Calculated properties

formula, symmetry, case, method, remark, result, experiment
Ca3MgO4, "P4/mmm, No. 123", -, DFT-LDA, -, calculated band gap 3.6 eV, -
8H-SiC, P63mc, +1% biaxial strain in the (0001) plane, HSE06@PBE, -, calculated band gap 2.6 eV, "unstrained SiC (8H, P63mc): band gap 2.86 eV (indirect, exciton gap)"
Zr3Si3N8, "P-6, No. 174", at the lattice parameters of Ge3Si3N8, GGA-PBE, doubtful, hole mass (harmonic mean over directions) 0.689 m_e, -
RuRh, "R-3m, No. 166", -, SevenNet-0 (machine-learned potential), -, volume 14 Å³/atom, -
HfTiO4, "Pc, No. 7", "(001) biaxial strain, ε = -0.5%", GGA-PBE, -, volume 11 Å³/atom, -
Co2PtNi2, "R3m, No. 160", "(11-20) biaxial strain, ε = +1.2%", GGA-PBEsol, -, volume 12 Å³/atom, -
NiCuAl5, "Cm, No. 8", -, GGA-PBEsol, -, density of states within about 0.2 eV of the Fermi level 0.352 states/eV per atom, -
Zr2S3Se, -, free-standing 2D crystal, r²SCAN+rVV10, -, hole mass (harmonic mean over directions) 0.251 m_e, -
AlBSb2, R3m, -, DFT-LDA, -, volume 23 Å³/atom, -
Sc3Mn2FeO9, "P-1, No. 2", -, r²SCAN, -, magnetic moment 0.5 μB/atom, -
MgMnSe2, "P-4m2, No. 115", under 1.5 GPa pressure, r²SCAN, -, volume 25 Å³/atom, -
antifluorite Na2Se, -, +2% uniaxial deformation along [001], GGA-PBE, -, volume 27 Å³/atom, unstrained Na2Se (Fm-3m): volume 26.31 Å³/atom (diffraction)
Ta2NbPN2, "Pm, No. 6", -, GGA-PBEsol, -, volume 13 Å³/atom, -
CuAsO2, Immm, at 4 GPa, GGA-PBE, -, density 4.833 g/cm³; mean distance to the nearest neighbour 1.816 Å; shortest distance from Cu to another atom 1.830 Å, -
AlBN2, "P3m1, No. 156", "(0001) biaxial strain, ε = +2%", GLLB-SC, -, hole mass (harmonic mean over directions) 0.986 m_e, -
Zn4S2SeTe, "P1, No. 1", "ordering with P1 symmetry, 58% of pairs unlike", GGA-PBE, -, hole mass (harmonic mean over directions) 0.261 m_e; energy relative to the Cm order 5.693 meV/atom, -
ScInN2, "C2/m, No. 12", shear strain of +2.25% between the [001] and [010] directions, GGA-PBEsol, -, energy relative to the unstrained cell 2.145 meV/atom; shear stress 2.578 GPa, -
Ba3SeTe2, "P-6m2, No. 187", -, GGA-PBEsol, -, calculated smallest direct gap 1.967 eV, -
TiSnS4, "P3m1, No. 156", -, HSE, -, calculated band gap 1.2 eV, -
SnGe2O6, "C222, No. 21", -, HSE06@PBE, -, calculated smallest direct gap 4.372 eV, -
Cd4SeTe3, "P3m1, No. 156", "ε_biax = +2% in the (0001) plane, all other strains zero", bond-order (force field), without LO-TO splitting, highest zone-center phonon 199 cm-1, -
Sn3SeTe2, "C2/m, No. 12", +1.6% uniaxial deformation along [010], r²SCAN, -, "energy relative to the unstrained cell 1.234 meV/atom; uniaxial stress, positive in tension 0.824 GPa", -
TlAuO, Cmme, -, GGA-PBE, doubtful: it includes the strain energy of another functional's geometry, formation energy -0.2 eV/atom, -
Ba2SbI, "P4/mmm, No. 123", -, PET-MAD-S 1.6 (machine-learned potential), -, formation energy -1.7 eV/atom, -